{"compound": "monoclinic Mg3HfTi2N6", "space_group": "C2/m", "method": "vdW-DF-cx", "computed least direct gap [eV]": 1.30}
{"compound": "monoclinic Ir2As2TeSe", "space_group": "P21", "method": "r²SCAN+rVV10", "bulk modulus [GPa]": 162}
{"compound": "tetragonal SrTa2O6", "space_group": "P4/mmm", "system": "(001)-oriented surface, on: cation", "method": "r²SCAN", "adsorption energy of NH3 on a metal or metalloid ion [eV]": -1.97}
{"compound": "Ta5WCrC5", "space_group": "I4mm", "method": "r²SCAN", "shear modulus [GPa]": 196, "Young's modulus [GPa]": 488}
{"compound": "Pd2IrTe3", "space_group": "Pnma", "system": "(001) surface, slab: large", "method": "RPBE", "adsorption energy of H by RPBE [eV]": -0.34, "adsorption energy of S by RPBE [eV]": -0.04, "adsorption energy of H less that of S by RPBE [eV]": -0.29}
{"compound": "orthorhombic Ca2CuH5", "space_group": "Ama2", "method": "r²SCAN+rVV10", "energy of formation [eV/atom]": -0.53}
{"compound": "hexagonal B6O3N4", "space_group": "P63/m", "method": "a fit to the RPA's screening (on r²SCAN's bands)", "inverse range of the screening [Å⁻¹]": 1.40}
{"compound": "orthorhombic TiRe4Si", "space_group": "Cmmm", "system": "element: Si", "method": "r²SCAN", "surface energy of the lowest termination of the easiest face [J/m²]": 2.17, "work function of the lowest termination of the easiest face [eV]": 4.71, "share of Si in the easiest face as seen from above [%]": 45}
{"compound": "orthorhombic YGe3", "space_group": "Cmcm", "system": "(130)-oriented surface", "method": "r²SCAN", "surface energy [J/m2]": 0.93}
{"compound": "cubic Ti6Sn2B", "space_group": "Fm-3m", "method": "r²SCAN", "largest atomic moment [μB]": 0.50, "magnetisation [T]": 0.00, "size of the spin polarisation at Fermi level [%]": 0.00, "lead of parallel spins over the best other order [meV per magnetic atom]": -15}
{"compound": "W3TeS5", "space_group": "Cmc21", "method": "r²SCAN+rVV10", "computed band gap [eV]": 0.94}
{"compound": "orthorhombic La3CuO", "space_group": "Cmcm", "system": "(130)-oriented surface", "method": "r²SCAN", "work function [eV]": 2.63}
{"compound": "cubic Sn16OTe15", "space_group": "Im-3m", "system": "compare: mixture", "method": "PBEsol against the same mixture relaxed again", "energy in PBEsol above the mixture of its competing phases [meV per atom]": 74}
{"compound": "Ca2MnO4", "space_group": "Pbam", "method": "HSE06", "remark": "the magnetic order is undecided", "largest atomic moment [μB]": 2.68, "magnetisation [T]": 0.00, "lead of parallel spins over the best other order [meV per magnetic atom]": -1, "expt.": "Ca2MnO4 (I41/acd): ordered moment = 2.6 μB (for Mn, 1.5 K, neutron powder diffraction)"}
{"compound": "tetragonal BeAu2O4", "space_group": "I41/amd", "method": "r²SCAN+rVV10", "bulk modulus [GPa]": 126}
{"compound": "hexagonal Ba3O2(O2)", "space_group": "P63mc", "method": "HSE06", "computed least direct gap [eV]": 4.13, "computed band gap with spin-orbit coupling [eV]": 3.44}
{"compound": "cubic PtSi2", "space_group": "Fm-3m", "system": "(110)-oriented surface", "method": "RPBE", "adsorption energy of H by RPBE [eV]": -0.35}
{"compound": "tetragonal CsNi25Sn5Te10", "space_group": "P4/m", "method": "r²SCAN+rVV10", "bulk modulus [GPa]": 23}
{"compound": "orthorhombic VRh4Cd4Zn", "space_group": "Cmmm", "system": "(010)-oriented surface, sites: 1", "method": "the study of adsorption in the RPA (on RPBE's orbitals and r²SCAN's structures)", "adsorption energy of CO in the RPA [eV]": 0.06}
{"compound": "monoclinic OsTe16S7O56", "space_group": "Pm", "method": "r²SCAN+rVV10", "remark": "the magnetic order is undecided", "largest atomic moment [μB]": 0.64, "magnetisation [T]": 0.02}
{"compound": "tetragonal Zr2FeH5", "space_group": "P4/ncc", "method": "r²SCAN", "volume [Å³/atom]": 8.5}
{"compound": "trigonal Mn2B", "space_group": "P-3m1", "method": "r²SCAN", "density [g/cm³]": 5.96, "energy above competing phases [meV/atom]": 297, "cohesive energy [eV/atom]": 4.22, "states at Fermi level [per eV per atom]": 0.52, "expt.": "Mn2B (tetragonal, I4/mcm): density = 7.2 g/cm³ (298 K)"}
{"compound": "cubic NaScPd2", "space_group": "Fm-3m", "method": "r²SCAN", "density [g/cm³]": 6.69, "cohesive energy [eV/atom]": 3.81, "states at Fermi level [per eV per atom]": 0.431}
{"compound": "ZrSi2-type TiGe2", "method": "r²SCAN", "net moment [μB/atom]": 0.00}